First-principles data

MACE-MPA-0 (machine-learned potential) predicts that B2 ZrRu (Pm-3m) has a formation energy of -0.64 eV per atom. Measurements on it find a formation enthalpy of -150 kJ/mol (calorimetry).

SCC-DFTB+LJ (tight binding) gives hexagonal diamond (C) a V/N of 5.8 Å3/atom. In experiments on it, the volume is 5.66 Å³/atom (diffraction).

HSE06@PBE gives a sheet of HfSn2SSe5 (Cm) (1 layer) a theoretical energy band gap of 1.02 eV.

PET-OMAD-S (machine-learned potential) gives the (110) face of cubic TaB (Fm-3m) (film 11.4 angstroms in thickness) a surface energy γ of 4.09 J/m².

LDA predicts that the (001) surface of karrooite (MgTi2O5) (Cmcm) (10.1 Å film) has a CBM depth below vacuum of 4.38 eV.

GGA-PBE predicts that an Y_{Hf} center in MoSi2-type HfPd2 (20% Y doping, +2.4% biaxial strain in the (001) plane) has a cell length a of 3.510 Å, a c lattice constant of 8.716 Å, an average bond length at the dopant site (10 nearest neighbors) of 2.964 Å and a relative change in mean atomic volume of 1.639 %.

vdW-DF-cx gives FeNbS4 (P-6m2) a near-Fermi-level density of states (DOS, window half-width ≈ 0.4 eV) of 0.637 states/eV per atom, a spin polarisation in the vicinity of the Fermi level of -13.79 % and a largest on-site spin moment of 1.629 Bohr magnetons.

GGA-PBE predicts that orthorhombic SrPbHfRuO6 (Pmmm) (remark: doubtful) has a near-Fermi-level density of states (DOS, window half-width ≈ 0.4 eV) of 0.286 states/eV per atom and a largest on-site spin moment of 1.353 Bohr magnetons.

GGA-PBEsol predicts that the (110) face of tetragonal HfTi2N2O (I4mm) (film 4.3 angstroms in thickness) has a mean nearest-neighbour distance of 2.097 Å, a separation of the film's two opposite outermost atomic planes of 2.473 Å and a shortest interatomic distance d_min of 2.045 Å.

PW91 gives an Al_{Ga}⁰ center (site 4 of 5) in trigonal Ga5AlN4P2 (P3m1) (36-atom supercell, referenced to the pure elements) (remark: doubtful: it includes the strain energy of another functional's geometry) a formation enthalpy of -1.74 eV.

SCAN gives hexagonal Zr3C (P6322) a near-Fermi-level density of states (DOS, window half-width ≈ 0.4 eV) of 0.909 states/eV per atom.

RPBE predicts that the (001) face of monoclinic GeSiO4 (P21) (film 14.0 angstroms in thickness) has a theoretical energy band gap of 2.78 eV.